Crystal; Symmetry; Theory; Shear modulus [GPa]; Young's modulus [GPa]; measured
ThZr3Pt4; Pmma; DFT-r2SCAN; 46; 126; -
AuInTe2; P4_2/mbc; r2SCAN+rVV10; 16; 40; -
MoFe3Al6Si2; P4/nmm; DFT-PBEsol; 114.6; 281; -
La2Mo2O7; I4_1/a; r2SCAN+U; 80; 211; -
Ti2TcO6; Pbcn; DFT-r2SCAN; 95; 250; -
Ti8C3N4; C2/m; DFT-r2SCAN; 182; 442; -
ScPtAs; F-43m; DFT-r2SCAN; 51; 134; -
SrMo6Se5S; Pm; r2SCAN+rVV10; 29; 74; -
PoO2; Fm-3m; DFT-r2SCAN; 83.3; 217; -
NiPt; I4_1/amd; DFT-r2SCAN; 77; 209; -
RuP; Pnma; r2SCAN+rVV10; 105; 271; -
TaFe7C; Cmmm; DFT-r2SCAN; 81; 210; -
TeS; P3_121; r2SCAN+D4; 10; 25; -
Ti5Si4; Pnma; DFT-r2SCAN; 101.4; 248; Ti5Si4 (P41212): Young's modulus = 241 GPa (polycrystal, nanoindentation at 50 mN)
Ca3SeF4; R-3m; DFT-r2SCAN; 41; 103; -
ordered Hf0.5Zr0.5PtGe0.5Si0.5; P2_1/m; r2SCAN+D4; 101; 258; -
NaMgSiF7; Imma; DFT-r2SCAN; 35; 88; -
Sc16NiGa6Al9; Fm-3m; DFT-r2SCAN; 41; 105; -
Ho8Os6Ir18B5; Pm-3m; DFT-r2SCAN; 130.8; 333; -
Mn2RhPd2; Cmmm; DFT-r2SCAN; 70; 184; -
AlF3; Fd-3m; DFT-r2SCAN; 62; 149; -
Cr4CH3; Pm-3m; DFT-r2SCAN; 148; 352; -
V2CrMn4Ga; I4/mmm; DFT-r2SCAN; 82; 194; -
ZrF4; P21/c; DFT-r2SCAN; 42; 112; -
NaOsO3; Pnma; DFT-r2SCAN; 99; 248; -
Pr2Co12P7; P-6; DFT-r2SCAN; 103; 261; -
(H3O)Fe2O(AsF5)(AsF6)3F2; C2/m; r2SCAN+U+rVV10; 8; 21; -
Co3RhBi4; P-3m1; DFT-r2SCAN; 40; 104; -
Cs2CuO3; Cmcm; DFT-r2SCAN; 13; 34; -
K3Na3Ba2Sr4Ir18Ge18; Cmm2; DFT-r2SCAN; 38; 93; -
SrPbSn; P2/m; r2SCAN+rVV10; 19; 50; -
WO2I2; C2/c; r2SCAN+D4; 23; 59; -